{"compound": "Cd3S3Sn2Te2", "space_group": "R3m", "method": "AM05", "density of states N(E) averaged over approximately EF ± 0.2 eV [states/eV per atom]": 0.098}
{"compound": "AgAlS2", "space_group": "Ama2", "experimental value": "AgAlS2 (I-42d): band gap 3.13 eV (single crystal, room-temperature gap)", "method": "r2SCANh", "calculated band gap Eg [eV]": 1.29}